formula & symmetry & system & method & remark & result & observed \\
\hline
cobalt nickel silicide Co$_{2}$NiSi$_{6}$ & I4/mmm & +2% uniaxial strain parallel to [100] & GGA-PBE & - & DOS within ~0.2 eV of E$_{F}$ 0.252 states/eV per atom; energy relative to the unstrained structure 3.474 meV atom⁻¹; stress along the uniaxial loading direction (positive for tension) 4.038 GPa & - \\
cristobalite-type BPO$_{4}$ & - & - & GGA-PBE & - & static k value 4.9 & - \\
Cd3Co3B4O12 & R3 & - & r²SCAN & - & maximum atom-resolved spin moment 2.670 Bohr magnetons & - \\
MoSSe & P-6m2 & (0001) plane strained biaxially by -2.25%, remaining dimensions unchanged & GFN1-xTB (tight binding) & doubtful: it relaxed to a cell whose proportions differ from the given one's by over 8% & m$_{h}$* (harmonic average over directions) 1.522 m_0; energy relative to the unstrained structure 10.70 meV atom⁻¹; average of the two in-plane principal stresses (tension taken as positive) -4.188 GPa & - \\
TaTi$_{2}$C$_{2}$Si & P3m1 & shear strain of +4.5% between the [1-100] and [11-20] directions & GGA-PBEsol & doubtful: the average over energy may be far from the value at the Fermi level itself, and can even change the other way & DOS within ~0.4 eV of E$_{F}$ 0.326 states/eV per atom & - \\
antiperovskite Co$_{4}$N & - & - & PET-OMat-S (machine-learned potential) & - & formation energy from the elements 0.05 eV atom⁻¹ & - \\
Cu-Ag-Ga-Sn compound Cu$_{4}$Ag$_{2}$GaSn & Amm2 & biaxial ε$_{∥}$ = +1%, (010) plane & MACE-MPA-0 (machine-learned potential) & - & volume 15.3 Å^3/atom & - \\
Ti3Nb2N5 & R-3m & +3.6% shear strain between [11-20] and [0001] & LDA & - & DOS within ~0.2 eV of E$_{F}$ 0.415 states/eV per atom; energy relative to the unstrained structure 9.466 meV atom⁻¹; shear stress τ 8.738 GPa & - \\
GeSe2 & Fdd2 & - & GGA-PBE & - & electron effective mass 0.29 m_0 & - \\
copper indium gallium oxide Cu$_{2}$InGaO$_{4}$ & P-3m1 & - & AM05 & - & electron effective mass 0.46 m_0 & - \\
hafnium sulfide HfS$_{2}$ & Fd-3m & biaxial ε$_{∥}$ = +2%, (111) plane & GGA-PBE & - & electron effective mass 0.34 m_0 & - \\
antifluorite Li$_{2}$S & Fm-3m & - & GGA-PBE & - & calculated lowest direct band-gap energy E$_{dir}$ 4.231 eV & - \\
GaAlAs2 & P3m1 & - & GGA-PBEsol & - & calculated bandgap energy 0.89 eV & - \\
Ga5SbAs4 & R3m & - & GFN1-xTB (tight binding) & - & volume 25.1 Å^3/atom & - \\
Mg$_{2}$Cd$_{4}$ZnHgTe$_{8}$ & Imm2 & biaxial ε$_{∥}$ = +1%, (001) plane & GGA-PBE & - & unit cell dimension a 9.342 Å; b 9.348 Å; cell length c 12.90 Å; crystallographic density D$_{x}$ 5.263 g/cm^3; nearest-neighbor distance averaged over all atoms 2.799 Å; shortest Te–X distance (X in the first shell) 2.725 Å & - \\
K$_{2}$SiF$_{6}$ & Fm-3m & - & GW (G₀W₀@PBE) & - & calculated bandgap energy 12.41 eV & optical gap = 9.6 eV (powder, 7.3 K, exciton peak in synchrotron VUV luminescence excitation spectrum) \\